First-principles data

Task: estimate the HSEsol result for B33 NiTi (-1% biaxial strain in the (001) plane).
Answer: lowest optical-branch frequency at the BZ center (negative for an imaginary mode) 170.6 cm⁻¹

Q: What does PET-OMat-S (machine-learned potential) give for tetragonal zinc molybdenum oxide (I4₁/a) (at 8 GPa)?
A: The volume per atom is 10.7 Å³/atom.
Experiment gives ZnMoO4 (P-1) at ambient pressure a volume of 14.27 Å³/atom (diffraction).